Calculated properties

Compound  Symmetry  System  observed  Functional  Result
LiScO2 (lithium scandium oxide)  I4_1/amd, #141  -  a = 4.182, c = 9.318 Å (powder)  r2SCAN  lattice constant a 4.192 Å; lattice constant c 9.275 Å; density 3.420 g/cm³; mean distance to the nearest neighbour 2.104 Å
2H-zinc monosulfide  -  -2% equibiaxial strain in (0001)  unstrained ZnS (wurtzite 2H, P63mc): density 4.09 g/cm³ (X-ray density); unstrained ZnS (wurtzite, P63mc): a = 3.814, c = 6.258 Å (metastable phase, stable above 1020 C)  PBEsol  lattice constant a 3.703 Å; lattice constant c 6.286 Å; density 4.335 g/cm³; mean distance to the nearest neighbour 2.295 Å; shortest distance from S to its first shell of neighbours 2.295 Å; longest distance from S to its first shell of neighbours 2.310 Å
CdTe (cadmium(II) telluride)  -  -  a = 6.477 Å (sphalerite, 298 K), density 5.85 g/cm³ (polycrystal, hot-pressed)  PBEsol  lattice constant a 6.502 Å; density 5.799 g/cm³; mean distance to the nearest neighbour 2.816 Å; mean distance from Cd to its 4 nearest neighbours 2.816 Å
rhombohedral elemental antimony  -  -1% equibiaxial strain in (0001)  unstrained Sb (A7, R-3m): a = 4.307, c = 11.273 Å (299 K); unstrained Sb (grey, R-3m): density 6.68 g/cm³ (293 K)  PBEsol  lattice constant a 4.279 Å; lattice constant c 11.19 Å; density 6.835 g/cm³; mean distance to the nearest neighbour 2.913 Å; shortest distance from Sb to its first shell of neighbours 2.913 Å; longest distance from Sb to its first shell of neighbours 3.300 Å
Na2O (sodium monoxide)  Fm-3m, #225  -  a = 5.55 Å (295 K), density 2.395 g/cm³  PBEsol  lattice constant a 5.529 Å; density 2.436 g/cm³; mean distance to the nearest neighbour 2.394 Å
Al1 B2 N2 P1  I-4m2, #119  -  -  r2SCAN  lattice constant a 2.980 Å; lattice constant c 12.63 Å; density 3.184 g/cm³; mean distance to the nearest neighbour 1.774 Å
Li1 Pd1  P-6m2, #187  -  a = 2.767, c = 4.131 Å (diffraction)  PBEsol  lattice constant a 2.740 Å; lattice constant c 4.150 Å; density 6.975 g/cm³; mean distance to the nearest neighbour 2.609 Å
TaMo3N4  P-6m2  -  -  r2SCAN  lattice constant a 2.871 Å; lattice constant c 11.42 Å; density 10.69 g/cm³; mean distance to the nearest neighbour 2.171 Å
AlB2-type ScB2  P6/mmm  -  a = 3.148 Å (AlB2 type, X-ray powder diffraction), density 3.67 g/cm³ (hexagonal, theoretical density)  PBEsol  lattice constant a 3.129 Å; lattice constant c 3.487 Å; density 3.739 g/cm³; mean distance to the nearest neighbour 2.041 Å; mean distance from Sc to its 12 nearest neighbours 2.511 Å
PbTiO3  P4mm  +2% biaxial strain in the (001) plane  unstrained PbTiO3 (P4mm): a = 3.896 Å (perovskite cell, c/a 1.063); unstrained PbTiO3 (macedonite, tetragonal, P4mm): density 7.82 g/cm³ (natural mineral)  PBEsol  lattice constant a 3.949 Å; lattice constant c 4.011 Å; density 8.045 g/cm³; mean distance to the nearest neighbour 2.019 Å; shortest distance from Pb to its first shell of neighbours 2.542 Å; longest distance from Pb to its first shell of neighbours 2.817 Å
rock-salt strontium monoselenide  -  -  a = 6.246 Å (rock salt), density 4.54 g/cm³  PBEsol  lattice constant a 6.204 Å; density 4.634 g/cm³; mean distance to the nearest neighbour 3.102 Å; shortest distance from Se to its first shell of neighbours 3.102 Å; longest distance from Se to its first shell of neighbours 3.102 Å
Mg1 O2 Zn1  R3m, #160  +1.5% equibiaxial strain in (0001)  -  PBEsol  lattice constant a 3.279 Å; lattice constant c 15.52 Å; density 4.195 g/cm³; mean distance to the nearest neighbour 1.977 Å; shortest distance from Zn to its first shell of neighbours 1.973 Å; longest distance from Zn to its first shell of neighbours 1.997 Å
diamond (carbon)  -  -  a = 3.57 Å (cubic, 298 K), density 3.51 g/cm³ (diamond, 298 K, type I)  PBEsol  lattice constant a 3.557 Å; density 3.546 g/cm³; mean distance to the nearest neighbour 1.540 Å; shortest distance from C to its first shell of neighbours 1.540 Å; longest distance from C to its first shell of neighbours 1.540 Å
Be1 Hg1 S2  R3m, #160  +1.2% uniaxial strain parallel to [0001]  -  PBEsol  lattice constant a 3.709 Å; lattice constant c 19.41 Å; density 5.899 g/cm³; mean distance to the nearest neighbour 2.197 Å; shortest distance from Be to its first shell of neighbours 2.048 Å; longest distance from Be to its first shell of neighbours 2.231 Å
cubic perovskite potassium magnesium hydride  -  -0.75% uniaxial strain parallel to [111]  unstrained KMgH3 (Pm-3m): a = 4.01 Å (20 K, low-temperature X-ray powder diffraction)  PBEsol  lattice constant a 3.962 Å; density 1.774 g/cm³; mean distance to the nearest neighbour 2.143 Å; shortest distance from Mg to its first shell of neighbours 1.981 Å; longest distance from Mg to its first shell of neighbours 1.981 Å; mean transverse strain 0.124 %
InP (indium monophosphide)  -  -0.75% equibiaxial strain in (111)  unstrained InP (F-43m): density 4.787 g/cm³ (300 K); unstrained InP (cubic, F-43m): a = 5.869 Å  PBEsol  lattice constant a 5.861 Å; density 4.810 g/cm³; mean distance to the nearest neighbour 2.536 Å; shortest distance from In to its first shell of neighbours 2.536 Å; longest distance from In to its first shell of neighbours 2.544 Å; strain normal to the (111) plane 0.461 %
Al2 As1 P1  P3m1, #156  +1.2% equibiaxial strain in (0001)  -  PBEsol  lattice constant a 3.979 Å; lattice constant c 6.423 Å; density 3.015 g/cm³; mean distance to the nearest neighbour 2.404 Å; shortest distance from P to its first shell of neighbours 2.379 Å; longest distance from P to its first shell of neighbours 2.410 Å
Ge (germanium)  -  -  a = 5.658 Å (cubic), density 5.36 g/cm³ (diamond, 293 K)  PBEsol  lattice constant a 5.674 Å; density 5.282 g/cm³; mean distance to the nearest neighbour 2.457 Å
GaBP2  P-4m2  -  -  PBEsol  lattice constant a 3.472 Å; lattice constant c 5.132 Å; density 3.824 g/cm³; mean distance to the nearest neighbour 2.103 Å; shortest distance from B to its first shell of neighbours 2.041 Å; longest distance from B to its first shell of neighbours 2.041 Å
Mo2 Ta1 W1  Fm-3m, #225  -  -  PBEsol  lattice constant a 6.333 Å; density 14.56 g/cm³; mean distance to the nearest neighbour 2.742 Å
moissanite-6H (carborundum)  -  -1.5% uniaxial strain parallel to [0001]  unstrained SiC (6H, P63mc): density 3210 kg/m³ (300 K); unstrained SiC (wurtzite, 6-layer polytype, P63mc): a = 3.08 Å (listed c/a implies six-layer (6H) cell)  PBEsol  lattice constant a 3.083 Å; lattice constant c 14.88 Å; density 3.262 g/cm³; mean distance to the nearest neighbour 1.871 Å; shortest distance from C to its first shell of neighbours 1.869 Å; longest distance from C to its first shell of neighbours 1.883 Å
ceria (ceric oxide)  -  -  a = 5.409 Å (powder, minor phase in V-Ti-Cr-Fe alloy, XRD Rietveld refinement), density 7.13 g/cm³ (fluorite)  PBEsol  lattice constant a 5.398 Å; density 7.269 g/cm³; mean distance to the nearest neighbour 2.337 Å; shortest distance from Ce to its first shell of neighbours 2.337 Å; longest distance from Ce to its first shell of neighbours 2.337 Å
hexagonal trilithium phosphide  -  -  a = 4.273, c = 7.594 Å (Na3As type), density 1.43 g/cm³ (Na3As type, 298 K)  PBEsol  lattice constant a 4.201 Å; lattice constant c 7.505 Å; density 1.500 g/cm³; mean distance to the nearest neighbour 2.458 Å; longest distance from P to its first shell of neighbours 2.726 Å
Zr2N2S  P-3m1  -  a = 3.605, c = 6.421 Å (powder, diffraction)  PBEsol  lattice constant a 3.593 Å; lattice constant c 6.371 Å; density 5.654 g/cm³; mean distance to the nearest neighbour 2.257 Å; shortest distance from N to its first shell of neighbours 2.122 Å; longest distance from N to its first shell of neighbours 2.168 Å